Computed values

Formula & Space group & Functional & Atomic volume [Å³ per atom] & experiment \\
\hline
sphalerite-type cadmium(II) telluride & - & r2SCAN+rVV10 & 34.6 & volume 34.01 Å³/atom (diffraction) \\
CsC7P & C2/m, monoclinic & r2SCAN+rVV10 & 14.9 & - \\
O4N3H9S2 & P1 & PBE+D3 & 10.3 & - \\
caesium silver antimony chloride double perovskite & - & r2SCAN+rVV10 & 29.9 & volume 30.32 Å³/atom (213 K, diffraction) \\
KBaSb & Pnma & DFT (r2SCAN) & 41.2 & - \\
LiFeSiO4 & I-4, tetragonal & r2SCAN+U & 12.2 & - \\
LaPdZn & Pnma & DFT (r2SCAN) & 21.5 & - \\
MgS & F-43m & DFT (r2SCAN) & 22.7 & MgS (Fm-3m): volume 17.61 Å³/atom (diffraction) \\
Ca3Ni5Ga & C2/c & DFT (r2SCAN) & 15.7 & - \\
RbAgCl3 & I4/mmm, tetragonal & r2SCAN+D3 & 25.9 & - \\
K3Cr4S8 & R-3m, rhombohedral & DFT (PBE) & 20.7 & - \\
GdCoIr2B2 & P6/mmm, hexagonal & DFT (r2SCAN) & 12.5 & - \\
NdPmN2 & R-3m, rhombohedral & r2SCAN+rVV10 & 16.8 & - \\
Fe2IrP & I-4, tetragonal & DFT (r2SCAN) & 12.6 & - \\
KMnAlH7 & Cmme & DFT (PBE) & 9.1 & - \\
LaSnSb4 & P21/m & DFT (r2SCAN) & 31.7 & - \\
Ca2Pt2Al & C2/c, monoclinic & DFT (r2SCAN) & 21.3 & - \\
Eu(PF6)Cl & P4/nmm, tetragonal & r2SCAN+rVV10 & 14.1 & - \\
Pb2MgF6 & P-31m, trigonal & DFT (r2SCAN) & 15.7 & - \\
NaAl4As3Te2 & Amm2, orthorhombic & HSEsol & 25.5 & - \\
Ac2NiPdO6 & Fm-3m, cubic & r2SCAN+U & 12.6 & - \\
Cs2Ni3S4 & Fddd, orthorhombic & r2SCAN+rVV10 & 23.6 & - \\
CaMn4Sn2 & P4_2/mnm, tetragonal & DFT (r2SCAN) & 20.7 & - \\
GdCu2In & Fm-3m, cubic & DFT (r2SCAN) & 18.2 & volume 18.31 Å³/atom (diffraction) \\
Cs4Al3F13 & P4/mmm & DFT-LDA & 15.0 & - \\
dysprosium metaborate (DyB3O6) & P2_1/c, monoclinic & r2SCAN+rVV10 & 11.7 & - \\
barium zirconium selenide (BaZrSe3) & P-1, triclinic & r2SCAN+rVV10 & 29.6 & - \\
LiCrN2 & I-42d, tetragonal & DFT (r2SCAN) & 10.9 & - \\
Ba2Ga3PbH3 & P3m1, trigonal & DFT (r2SCAN) & 20.9 & - \\
Eu2CrO4 & I4/mmm, tetragonal & r2SCAN+rVV10 & 12.5 & - \\
La2GaSn2 & Pmc2_1, orthorhombic & DFT (r2SCAN) & 29.3 & - \\
brannerite-type magnesium metavanadate & - & DFT (r2SCAN) & 11.2 & volume 11.28 Å³/atom (diffraction) \\